Simulation summary

HSE06@PBE predicts that Cd4HgTe5 [I-4] (+2% biaxial strain in the (001) plane) has a calculated band-gap energy of 1.0 eV. Measurements on unstrained Cd4HgTe5 (alloy, F-43m) find a band gap of 1.05 eV (300 K, optical transmission).